- hexagonal ordered SrAgP0.5As0.5 (space group P-6m2, No. 187), 3 GPa: PET-MAD-S 1.6+D3(BJ) (machine-learned potential) volume 22 Å³/atom
- orthorhombic In5AlP6 (space group Pmm2, No. 25): HSE06 theoretical band gap 1.7 eV
- cubic KLiO (space group F-43m, No. 216): MACE-MPA-0+D3(BJ) (machine-learned potential) (remark: doubtful: the cell is unstable against strain in DFT) elastic constant C11 82.49 GPa, elastic constant C12 20.73 GPa, elastic constant C44 -69.48 GPa
- rhombohedral Ga2AlBN4 (space group R3m, No. 160): LDA theoretical smallest direct gap 3.263 eV
- rhombohedral AgAlS2 (space group R-3m, No. 166), under biaxial strain of -1% in the (0001) plane: WC energy relative to the unstrained cell 1.673 meV/atom, mean in-plane stress, positive in tension -1.413 GPa
- cubic TiCoAgCu (space group F-43m, No. 216): MACE-MPA-0 (machine-learned potential) lowest optical phonon at the zone centre (negative if imaginary) 123.8 cm⁻¹
- MgHg3SeTe3 (space group R3m), -0.8% biaxial strain in the (0001) plane: PET-OMat-S (machine-learned potential) volume 34 Å³/atom
- trigonal ZrW2O8 (space group P-3m1, No. 164): PET-OMat-S+D3(BJ) (machine-learned potential) (remark: without LO-TO splitting) highest zone-center phonon frequency 1006 cm-1; vs measured: ZrW2O8 (P213): highest zone-centre phonon 1030 cm⁻¹ (powder, 298 K, Raman)
- TiNbSi2 (space group Pmc21): r²SCAN volume 15 Å³/atom
- rhombohedral Pb3SnSTe3 (space group R3m, No. 160), +2% uniaxial strain parallel to [0001]: r²SCAN lowest optical phonon at the zone centre (negative if imaginary) 29.71 cm⁻¹
- trigonal Sn3Se2Te4 (space group P-3m1, No. 164), keeping the Zr3Se2Te4 lattice: rVV10 lowest optical phonon at the zone centre (negative if imaginary) 19.49 cm⁻¹
- tetragonal Hf2NbSi (space group P4/mmm, No. 123): PET-OMAD-S (machine-learned potential) shear modulus (Hill average) 45.12 GPa, Young's modulus (Hill average) 121.2 GPa, elastic constant C11 165.6 GPa, elastic constant C12 133.1 GPa, elastic constant C13 88.90 GPa, elastic constant C33 208.6 GPa
- L12 AuNi3: r²SCAN lowest optical phonon at the zone centre (negative if imaginary) 122.3 cm⁻¹
- rhombohedral ZnBi2ZrO6 (space group R3, No. 146): SevenNet-0 (machine-learned potential) volume 14 Å³/atom
- cubic Ca6ZrSe8 (space group Fm-3m, No. 225): AM05 theoretical smallest direct gap 1.645 eV
- orthorhombic MgVO3 (space group Cmcm, No. 63), under biaxial strain of +1.6% in the (100) plane: PBEsol volume 14 Å³/atom; vs measured: unstrained MgVO3 (Cmmm): volume 13.88 Å³/atom (diffraction)